Simulation summary

Crystal, Symmetry, Case, Method, Remark, Bulk modulus [GPa], lab value
SnPtS2Se2, P3m1, -, r2SCAN+rVV10, -, 41, -
Li-La-Ga compound Li2LaGa, "Fm-3m, No. 225", -, MACE-MPA-0 (machine-learned potential), -, 52, -
MgZn4S3Se2, "R3m, No. 160", -, vdW-DF-cx, -, 63, -
niobium arsenide (NbAs), "I4_1md, No. 109", -, PBE, -, 160, "bulk modulus 180 GPa (tetragonal, high-pressure XRD)"
scandium indium aluminum nitride (ScInAl2N4), "Pm, No. 6", -, PET-MAD-S 1.6 (machine-learned potential), -, 169, -
titanium tantalum vanadium silicide (Ti2TaVSi4), "Pmmm, No. 47", -, PET-OMat-S (machine-learned potential), -, 150, -
magnesium oxide (MgO), -, -, CHGNet 0.3.0 (machine-learned potential), -, 127, "bulk modulus 159.9 GPa (isothermal, acoustic)"
zirconium niobium silicide (ZrNbSi2), "Pmmm, No. 47", -, PET-OMAD-S (machine-learned potential), -, 150, -
Cs2AgInBr3Cl3, "Cmcm, No. 63", -, PBEsol, -, 25, -
aluminum antimonide (AlSb), -, -, SevenNet-l3i5 (machine-learned potential), -, 46, bulk modulus 58.1 GPa
titanium platinum silicide (TiPtSi), "F-43m, No. 216", at the lattice parameters of TiNiSi, PET-OMat-S (machine-learned potential), -, 336, -
In3P2As, "P3m1, No. 156", -, GFN1-xTB (tight binding), -, 62, -
B2 TiRu, Pm-3m, -, MACE-MPA-0 (machine-learned potential), -, 232, -
Sr-Sn compound SrSn3, "Pm-3m, No. 221", at the lattice parameters of SrPb3, PBE, -, 25, -
Ag-Pd-Sn compound Ag2PdSn, "Pm, No. 6", -, SevenNet-0 (machine-learned potential), -, 78, -
Hg3S2Se, "P31m, No. 157", -, PET-OMat-S (machine-learned potential), -, 45, -
NbFeSb half-Heusler, -, -, PBEsol, -, 184, -
Mn-Fe compound MnFe3, "Pm-3m, No. 221", -, MEAM (force field), -, 164, -
manganese telluride (MnTe), "Fm-3m, No. 225", -, PBEsol, not the ground state, 53, MnTe (P63/mmc): bulk modulus 54 GPa
cesium thallium iodide (CsTlI2), "P-3m1, No. 164", -, PBE, -, 11, -
willemite-II Si3N4, -, -, MACE-MPA-0 (machine-learned potential), -, 259, "Si3N4 (β, P63/m): bulk modulus 236 GPa"
trigonal Se, P3121, -, PET-MAD-S 1.6+D3(BJ) (machine-learned potential), -, 13, "bulk modulus 9.1 GPa (hexagonal, 298 K)"
ScInN2, P3m1, -, PET-OMat-S (machine-learned potential), -, 177, -
tantalum molybdenum oxide (TaMoO4), "Cmmm, No. 65", -, MACE-MPA-0 (machine-learned potential), -, 218, -
indium gallium aluminum phosphide (InGaAlP3), "P6_3mc, No. 186", -, PBEsol, -, 78, -
KF, Fm-3m, -, LDA, -, 45, "bulk modulus 30.5 GPa (NaCl structure, 298 K, adiabatic)"
cadmium zinc oxide (CdZnO2), "R-3m, No. 166", -, r2SCAN, -, 168, -
tantalum platinum silicide (TaPt7Si8), "Pm, No. 6", -, MACE-MPA-0 (machine-learned potential), -, 190, -
In5P4As, "R3m, No. 160", -, GFN1-xTB (tight binding), -, 64, -
Mn-Fe-Ni compound MnFeNi6, "Fm-3m, No. 225", -, PET-OMat-S (machine-learned potential), -, 185, -
Ag, -, -, LAK, -, 78, bulk modulus 101 GPa
Nb2NPO, "P2/m, No. 10", -, PET-OMAD-S (machine-learned potential), -, 149, -